How well do first-principles methods describe Mg3Ni2Ga (Fd-3m)?

Lattice constant a: calculated: PBE 11.49 Å; r2SCAN 11.41 Å | lab: 11.489 Å (293 K, diffraction)
Volume: calculated: PBE 15.8 Å³/atom; r2SCAN 15.49 Å³/atom | lab: 15.80 Å³/atom (293 K, diffraction)